DFT results

formula, space group, system, functional, calculated E_gap [eV], expt.
tetragonal InPb2, "I4/mmm, No. 139", -, r2SCAN meta-GGA, 0.00, -
C15 TaV2, Fd-3m, -, MS-B86bl, 0.00, "band gap 0 eV (C-15, a metal, no gap)"
tetragonal CuAgP2N4, "I-4, No. 82", -, HSE06 hybrid DFT, 3.57, -
C3H6N8, P-1, "+2% biaxial strain in the (001) plane, other dimensions held", HSE06+D3(BJ), 5.36, -
rhombohedral TiSHCl, "R3m, No. 160", under biaxial strain of +1.6% in the (0001) plane, B1WC, 2.18, -
triclinic C4H8N3O4P, "P1, No. 1", pressure: 3 GPa, r²SCAN+D3(BJ), 3.57, -
skippenite (Bi2Se2Te), -, -, r2SCAN meta-GGA, 1.10, "Bi2Se2Te (alloy, R-3m): band gap 0.25 eV (ARPES at 10-80 K)"
tetragonal NaCu2VS4, "P-42m, No. 111", "uniaxial [110] strain of +2.4%, laterally clamped", r2SCAN meta-GGA, 1.09, -